First-principles data

* ordered GaAs0.25P0.75 (P-43m, cubic): PBEsol Vickers hardness (empirical estimate) 7.635 GPa, longitudinal speed of sound in a polycrystal 5.751 km/s, transverse speed of sound in a polycrystal 3.359 km/s, elastic Debye temperature 404.0 K
* Al3N2P (P3m1, trigonal): PBEsol Vickers hardness (empirical estimate) 8.966 GPa, longitudinal speed of sound in a polycrystal 8.437 km/s, transverse speed of sound in a polycrystal 4.497 km/s, elastic Debye temperature 633.1 K
* diamond-cubic Ge (Fd-3m): PBEsol Vickers hardness (empirical estimate) 7.205 GPa, longitudinal speed of sound in a polycrystal 4.976 km/s, transverse speed of sound in a polycrystal 3.006 km/s, elastic Debye temperature 348.7 K; vs lab value: Vickers hardness = 780 kgf/mm² (diamond), longitudinal speed of sound = 5400 m/s, transverse speed of sound = 3.1 km/s (293 K), Debye temperature = 374 K (compiled low-temperature limit)
* ordered In0.75Ga0.25P (P-43m, cubic): PBEsol Vickers hardness (empirical estimate) 5.475 GPa, longitudinal speed of sound in a polycrystal 5.054 km/s, transverse speed of sound in a polycrystal 2.790 km/s, elastic Debye temperature 321.0 K
* ordered GaSb0.75P0.25 (P-43m, cubic): PBEsol Vickers hardness (empirical estimate) 5.153 GPa, longitudinal speed of sound in a polycrystal 4.390 km/s, transverse speed of sound in a polycrystal 2.527 km/s, elastic Debye temperature 281.2 K
* InB3N4 (P-43m, cubic): PET-OMat-S (machine-learned potential) Vickers hardness (empirical estimate) 18.05 GPa, longitudinal speed of sound in a polycrystal 8.945 km/s, transverse speed of sound in a polycrystal 4.810 km/s, elastic Debye temperature 794.0 K
* zinc blende GaSb: PET-OMAD-S (machine-learned potential) Vickers hardness (empirical estimate) 3.937 GPa, longitudinal speed of sound in a polycrystal 3.852 km/s, transverse speed of sound in a polycrystal 2.162 km/s, elastic Debye temperature 234.5 K; vs lab value: microindentation hardness = 469 kgf/mm² (zinc blende, 20 g load, PMT-3 microhardness tester), longitudinal speed of sound = 4.3 km/s, transverse speed of sound = 2.52 km/s, Debye temperature = 265 K
* Ga3BP4 (P-43m, cubic): PBEsol Vickers hardness (empirical estimate) 9.779 GPa, longitudinal speed of sound in a polycrystal 6.782 km/s, transverse speed of sound in a polycrystal 4.004 km/s, elastic Debye temperature 507.1 K